| Crystal | Space group | Case | Theory | Remark | Theoretical energy band gap [eV] | lab value |
|---|---|---|---|---|---|---|
| CaP | P-62m | - | HSE | - | 1.0 | - |
| rhombohedral Br1 Cs1 F2 | R-3m | +1.5% (0001) biaxial strain | RS-DDH | - | 6.8 | - |
| tetragonal H5 Ir1 Sr2 | I4mm | +3.6% [001] uniaxial strain | evGW@r²SCAN | - | 2.0 | - |
| tetragonal Ag1 Cu1 Ti4 Zr6 | I4/mmm | - | WC | - | 0.0 | - |
| Rb3WO3F3 | R3 | on the lattice of K3WO3F3 | r²SCAN+D3(BJ) | - | 5.3 | - |
| Cu2SnTe3 | Cm | - | GGA-PBEsol | - | 0.0 | - |
| Li2PtO3 | C2/m | at 5 GPa | HSEsol | - | 3.8 | Li2PtO3 (C2/m) at ambient pressure: band gap = 2.3 eV (UV-visible reflectance) |
| monoclinic Cu1 H2 K1 | C2/m | - | M06 | - | 3.2 | - |
| orthorhombic C1 N2 Nb2 Ti2 | Imm2 | - | optB88-vdW | - | 0.0 | - |
| rhombohedral As1 F1 O1 | R-3m | - | GGA-PBEsol | doubtful: two programs disagree under PBEsol | 2.9 | - |
| cubic Ge1 Mn1 Rh1 Ti1 | F-43m | -0.8% (001) biaxial strain | PBEsol+DMFT | - | 0.0 | - |
| tetragonal Cd1 N2 Si1 | I-42d | under 6 GPa pressure | HSE | - | 3.3 | - |
| rhombohedral As2 Br1 Ca4 H1 | R-3m | constrained to the Sr₄As₂HBr lattice | r²SCAN | - | 2.1 | - |
| rhombohedral B2 Re1 | R-3m | - | LDA+SOC | - | 0.0 | - |
| trigonal Al1 P1 Si1 | P3m1 | - | WC | - | 0.9 | - |
| rhombohedral Cd1 S2 Se3 Sn4 | R3m | - | GGA-PBEsol | - | 0.2 | - |
| tetragonal Ge1 S4 Si1 | I-4 | - | DFT-LDA | - | 2.3 | - |
| BeZn2Se2Te | P3m1 | - | MN12-SX | - | 2.3 | - |
| ilmenite CdSnO3 | R-3 | -0.75% uniaxial strain along [11-20] | HSE | - | 2.9 | unstrained CdSnO3 (ilmenite, R-3): band gap = 3.07 eV |
| orthorhombic Ga1 Pd2 Pt1 | Fmmm | - | r²SCAN | - | 0.0 | - |
| monoclinic Ge1 Li2 Se4 Th1 | P2/m | constrained to the Li₂ThSnSe₄ lattice | TPSSh | - | 1.9 | - |
| cubic Al1 Nb1 | P2₁3 | constrained to the NbSn lattice | GGA-PBEsol | - | 0.0 | - |
| NiAs-type RhBi | P63/mmc | - | LDA+SOC | - | 0.0 | band gap = 0 eV (B8_1, a metal, no gap) |
| orthorhombic Ge5 Sn1 | Imm2 | - | LDA+SOC | - | 0.0 | - |